| Crystal | Symmetry | Case | Method | Remark | Result | experiment |
|---|---|---|---|---|---|---|
| Ti3NbSi4 | Pmmm | - | TPSS | - | formation energy -0.54 eV per atom | - |
| WO3 | Pm-3m | -4.5% uniaxial strain along [001], other dimensions held | PBEsol | without LO-TO splitting | highest zone-center phonon frequency 803 cm⁻¹ | - |
| tetragonal Ca₂TiVO₆ | P4/mmm | - | r2SCAN | doubtful: it includes the strain energy of another functional's geometry | formation energy -3.18 eV per atom | - |
| TaSiC2 | R3m | - | PET-OMat-S (machine-learned potential) | - | elastic constant C44 53.62 GPa | - |
| WVS₂Te₂ | - | freestanding sheet, under an in-plane biaxial strain of +3% | PBE | doubtful | density of states within about 0.2 eV of the Fermi level 0.514 states/eV per atom | - |
| monoclinic ordered InP₀.₇₅As₀.₂₅ | Cm | - | GFN1-xTB (tight binding) | - | lowest optical phonon at the zone centre (negative if imaginary) 32.97 cm⁻¹ | - |
| TaSbO5 | Cmmm | at 20 GPa | PBE | - | volume 16.0 Å³ per atom | - |
| A-type Lu₂O₃ | P3̄m1 | - | MACE-MPA-0 (machine-learned potential) | - | bulk modulus 165 GPa | Lu2O3 (Ia-3): bulk modulus 139 GPa (293 K) |
| trigonal TlAuSnF₆ | P3m1 | - | PBEsol | - | calculated smallest direct gap 1.634 eV | - |
| orthorhombic ordered PbHf₀.₅Ti₀.₅O₃ | Pmm2 | - | SevenNet-l3i5 (machine-learned potential) | - | volume 13.9 Å³ per atom | - |
| cubic perovskite CaTiO₃ | - | - | WC | - | formation energy -3.17 eV per atom | CaTiO3 (Pnma): formation enthalpy -1660.6 kJ/mol (298 K) |
| LiBiBr4 | - | sheet, +0.5% biaxial strain in its plane | PBE | - | mean electron effective mass 0.44 electron masses | - |
| trigonal ordered Ga₀.₅Al₂.₅N₂As | P3m1 | under biaxial strain of -1.5% in the (0001) plane | PBE | - | volume 14.1 Å³ per atom | - |
| monoclinic Mn₄ZnO₈ | C2/m | under biaxial strain of +2.4% in the (001) plane | PBE | - | longest distance from O to its first shell of neighbours 2.197 Å; strain normal to the (001) plane -1.773 % | - |
| NaLaTi2O6 | Pmm2 | - | PBE | doubtful: it includes the strain energy of another functional's geometry | formation energy -3.02 eV per atom | - |
| trigonal ordered Cd₀.₅Zn₀.₅O | P3m1 | under biaxial strain of +2% in the (0001) plane, other dimensions fixed | PBEsol | without LO-TO splitting | highest zone-center phonon frequency 503 cm⁻¹ | - |
| rhombohedral ordered InTe₀.₅Se₀.₅ | R3m | under biaxial strain of -4.5% in the (0001) plane | PBE+D3(BJ) | - | strain normal to the (0001) plane 3.232 % | - |
| tetragonal TiCoAl₂ | I4/mmm | - | WC | - | density of states within about 0.2 eV of the Fermi level 0.803 states/eV per atom; mean Fermi velocity 1.966 10⁵ m/s; spin polarisation near the Fermi level 67.59 %; largest spin moment on one atom 0.715 μB | - |
| monoclinic Al₅InAsSb₅ | Cm | - | PBE | - | mean electron effective mass 0.06 electron masses | - |
| B11 TiCu | - | - | MACE-MPA-0 (machine-learned potential) | - | volume 14.4 Å³ per atom | volume 14.22 Å³/atom (diffraction) |
| CoNiGeSi | P4mm | - | LDA | - | volume 11.6 Å³ per atom | - |
| monoclinic Bi₄P₃Cl₃ | C2/m | - | LDA | - | density of states within about 0.2 eV of the Fermi level 0.300 states/eV per atom | - |
| orthorhombic Nb₂CN | Cmmm | Cmmm site ordering | PBE | doubtful: it includes the strain energy of another functional's geometry | energy relative to the Amm2 order -7.912 meV/atom | - |
| wurtzite GaP | P63mc | - | GFN1-xTB (tight binding) | - | energy relative to the R-3m structure -143.4 meV/atom | - |
| tetragonal ordered PbS₀.₅Se₀.₅ | P4/nmm | - | rVV10 | - | hole mass (harmonic mean over directions) 0.141 m_e | - |
| tetragonal TaWCo₆ | P4/mmm | under biaxial strain of +1.6% in the (001) plane | PBEsol | - | density of states within about 0.2 eV of the Fermi level 0.990 states/eV per atom; energy relative to the unstrained cell 7.904 meV/atom; mean in-plane stress, positive in tension 6.818 GPa | - |
| hexagonal Ni₂In | P6₃/mmc | 6 GPa | SCAN | doubtful: the average over energy may be far from the value at the Fermi level itself, and can even change the other way | density of states within about 0.2 eV of the Fermi level 0.592 states/eV per atom | - |
| rhombohedral BiAsSe₂Te | R3m | fixed BiSbSe₂Te cell | HSE06 | - | calculated band gap 0.72 eV | - |
| cubic Cd₄N | Pm3̄m | - | r2SCAN+rVV10 | - | density of states at the Fermi level 0.429 states/eV per atom | - |
| tetragonal BaPd₂CTe | P4mm | under biaxial strain of -1% in the (001) plane | PBEsol | - | volume 20.4 Å³ per atom | - |
| SrCaIr3O8 | R3m | - | MACE-MPA-0 (machine-learned potential) | - | volume 13.9 Å³ per atom | - |
| ordered Hf₀.₅Ti₀.₅SeTe | - | freestanding sheet, fixed HfZrSe₂Te₂ cell | AM05 | - | work function 4.91 eV | - |